crystal  space group  system  theory  cell volume per atom [Å³/atom]  lab value
C₅H₆N₂O₅  P1̄  at 6 GPa  PET-OMAD-S+D3(BJ) (machine-learned potential)  7.0  C5H6N2O5 (P-1) at ambient pressure: volume = 9.51 Å³/atom (298 K, diffraction)